Mg3Cu2In (P4/mmm), +1.5% biaxial strain in the (001) plane
functional: MS0
mean atomic volume: 17.5 Å3/atom

Ge3Si2 (R-3m), +3% biaxial strain in the (0001) plane
functional: GFN1-xTB (tight binding)
mean atomic volume: 24.4 Å3/atom

γ-InSe (R3m), -2% biaxial strain in the (0001) plane
functional: rev-vdW-DF2
mean atomic volume: 29.1 Å3/atom

Fe5Ge (Cmmm)
functional: PBEsol
remark: doubtful: it relaxed to a cell whose proportions differ from the given one's by over 8%
mean atomic volume: 11.0 Å3/atom

FeCoScGe2 (I-4m2)
functional: r2SCAN
mean atomic volume: 14.7 Å3/atom

Al2GaIn2P5 (I-4m2)
functional: GFN1-xTB (tight binding)
mean atomic volume: 23.4 Å3/atom

AlNi6Zr (P4/mmm), at 8 GPa
functional: PBEsol
mean atomic volume: 11.3 Å3/atom

LiO (P42/mnm)
functional: BLYP
mean atomic volume: 10.2 Å3/atom
lab value: LiO (P63/mmc): volume 8.47 Å³/atom (diffraction)

Ag2AlInSeS3 (P1)
functional: PBEsol
mean atomic volume: 23.0 Å3/atom

PtSe2 (Fd-3m)
functional: GFN1-xTB (tight binding)
mean atomic volume: 22.1 Å3/atom
lab value: PtSe2 (P-3m1): volume 20.18 Å³/atom (diffraction)

Cd3HgSTe3 (R3m)
functional: PBEsol+U
mean atomic volume: 31.9 Å3/atom

AuCaBaP (F-43m)
functional: SevenNet-l3i5 (machine-learned potential)
mean atomic volume: 27.4 Å3/atom

TaTlBa2O6 (Fm-3m)
functional: r2SCAN
mean atomic volume: 15.0 Å3/atom

ZnMg3Ni6W2 (I4mm)
functional: MACE-MPA-0 (machine-learned potential)
mean atomic volume: 13.5 Å3/atom

Ni3CoFe6 (Amm2)
functional: PET-OMat-S (machine-learned potential)
mean atomic volume: 11.3 Å3/atom

PbSiO4 (I-4)
functional: PBEsol
mean atomic volume: 18.0 Å3/atom